| Formula | Space group | Method | V/N [Å3/atom] | experimental value |
|---|---|---|---|---|
| Al1 Ga2 In3 S2 Se4 | Cm | SevenNet-l3i5+D3(BJ) (machine-learned potential) | 26.0 | - |
| Ir1 Pt1 Si2 | P2_1/m | PET-MAD-S 1.6 (machine-learned potential) | 14.7 | - |
| bcc W | - | rev-vdW-DF2 | 15.9 | volume = 15.85 Å³/atom (298 K, diffraction) |
| B2 AuMg | Pm-3m | EAM (force field) | 19.1 | volume = 17.48 Å³/atom (diffraction) |
| Ca1 N2 Ti1 | I-42d | DFT-LDA | 13.5 | Ca1 N2 Ti1 (Pmmn): volume = 13.41 Å³/atom (293 K, diffraction) |
| CrSiTe3 | R-3 | rev-vdW-DF2 | 27.3 | - |
| N3 Ti1 Zr2 | I4/mmm | PET-OMat-S (machine-learned potential) | 11.4 | - |
| O7 Sc2 Ti2 | C2/m | MACE-MPA-0 (machine-learned potential) | 13.5 | - |
| Cl1 Cs2 I5 Sn1 | I4mm | DFT (r2SCAN) | 44.5 | - |
| Tl3AsSe2S | Cm | DFT (PBE) | 31.3 | - |
| Al1 Ga1 O3 | Cc | DFT (PBEsol) | 13.9 | - |
| ordered CdS0.5Se0.5 | R3m | DFT (PBE) | 27.9 | - |
| Ge2 Ni5 Si1 Ti4 | C2 | MACE-MPA-0 (machine-learned potential) | 13.5 | - |
| CrB-type YGe | - | DFT (PBE) | 22.9 | - |
| BaSr7Zn4S12 | Pm | DFT (PBE) | 24.5 | - |
| ordered Ga0.75Al0.125In0.125N | Pm | GFN1-xTB (tight binding) | 13.4 | - |
| Al2 Ga4 S3 Se3 | Cm | PBE+D3(BJ) | 23.0 | - |
| Ge2 S2 Sb2 Te3 | Cm | DFT (PBEsol) | 27.6 | - |
| Cd3 Co1 S3 Se1 | Amm2 | PET-OMat-S (machine-learned potential) | 24.8 | - |
| PbSiGe2 | R3m | DFT (PBE) | 27.3 | - |
| Al4 Bi3 Ni8 Sb1 | Cm | PET-OMat-S (machine-learned potential) | 15.6 | - |
| ordered Ga0.5Al1.5BAs2P | Cm | PET-OMat-S (machine-learned potential) | 19.1 | - |
| ordered Hf0.5Ti0.5NbO4 | Cmm2 | optB88-vdW+U | 12.2 | - |
| ordered InP0.375As0.25Sb0.375 | Pm | PET-OMAD-S (machine-learned potential) | 29.3 | - |